{"compound": "wurtzite CdTe", "system": "Cmc21 symmetry before relaxation", "method": "r²SCAN", "volume [Å³ per atom]": 35.3, "measured": "CdTe (F-43m): volume = 34.01 Å³/atom (diffraction)"}
{"compound": "Li2SrSnS4", "space_group": "I-42m", "system": "+1.2% [100] uniaxial strain", "method": "GGA-PBEsol", "volume [Å³ per atom]": 21.7, "measured": "unstrained Li2SrSnS4 (I-42m): volume = 21.94 Å³/atom (296 K, diffraction)"}
{"compound": "Co6PtNi", "space_group": "P-6m2", "method": "GGA-PBEsol", "remark": "doubtful: the cell isn't fully relaxed", "volume [Å³ per atom]": 11.1}
{"compound": "TaSTe", "space_group": "F-43m", "method": "GGA-PBE", "volume [Å³ per atom]": 25.0}
{"compound": "CaZn3O4", "space_group": "R3m", "method": "rigid-ion Morse (force field)", "volume [Å³ per atom]": 13.2}
{"compound": "Ni2Sb2S3Se3", "space_group": "R3", "method": "r2SCAN+rVV10", "volume [Å³ per atom]": 21.6}
{"compound": "Si3C2Ge", "space_group": "P3m1", "system": "pressurized to 3 GPa", "method": "GFN1-xTB (tight binding)", "volume [Å³ per atom]": 14.7}
{"compound": "HgBr", "space_group": "P63mc", "method": "LDA", "volume [Å³ per atom]": 28.8, "measured": "HgBr (I4/mmm): volume = 30.00 Å³/atom (diffraction)"}
{"compound": "Ti2N2O", "space_group": "Cmc21", "system": "-2% (100) biaxial strain", "method": "SevenNet-0+D3(BJ) (machine-learned potential)", "volume [Å³ per atom]": 14.9}
{"compound": "SnSi3", "space_group": "P21/m", "method": "r²SCAN", "volume [Å³ per atom]": 23.3}
{"compound": "zinc blende GaSb", "space_group": "F-43m", "method": "revPBE", "volume [Å³ per atom]": 30.7}
{"compound": "Nb", "space_group": "Fm-3m", "method": "MEAM (force field)", "volume [Å³ per atom]": 18.1, "measured": "Nb (Im-3m): volume = 18.07 Å³/atom (diffraction)"}
{"compound": "In2Sn5", "space_group": "C2/m", "system": "+2% [100] uniaxial strain", "method": "GGA-PBE", "volume [Å³ per atom]": 28.2}
{"compound": "Tm3NiB4", "space_group": "Immm", "method": "GGA-PBE", "volume [Å³ per atom]": 14.9}
{"compound": "Mg2HgIn2Pb", "space_group": "Pm", "system": "-1% (010) biaxial strain", "method": "GGA-PBEsol", "volume [Å³ per atom]": 23.7}
{"compound": "RbCaScN2", "space_group": "P-4m2", "method": "r²SCAN", "volume [Å³ per atom]": 23.7}
{"compound": "TiGeSiO6", "space_group": "P2", "method": "SevenNet-l3i5 (machine-learned potential)", "volume [Å³ per atom]": 17.0}
{"compound": "In2Al3As5", "space_group": "R3m", "system": "-1.5% (0001) biaxial strain", "method": "PET-OMat-S+D3(BJ) (machine-learned potential)", "volume [Å³ per atom]": 24.4}
{"compound": "Ta4WTi2C7", "space_group": "Cm", "system": "-0.8% (001) biaxial strain", "method": "GGA-PBE", "volume [Å³ per atom]": 10.7}
{"compound": "Bi3SbTe6", "space_group": "Cm", "method": "GFN1-xTB (tight binding)", "volume [Å³ per atom]": 30.3}
{"compound": "Ba2CaTi3O9", "space_group": "Amm2", "system": "-1.5% (001) biaxial strain", "method": "GGA-PBE", "volume [Å³ per atom]": 12.7}
{"compound": "Mg2CdZnSe4", "space_group": "Pm", "method": "GGA-PBE", "volume [Å³ per atom]": 26.8}
{"compound": "Zn4SeS3", "space_group": "P-43m", "system": "pressurized to 5 GPa", "method": "SevenNet-0+D3(BJ) (machine-learned potential)", "volume [Å³ per atom]": 19.1}
{"compound": "Sn2GeSi5", "space_group": "R3m", "method": "GGA-PBEsol", "volume [Å³ per atom]": 23.7}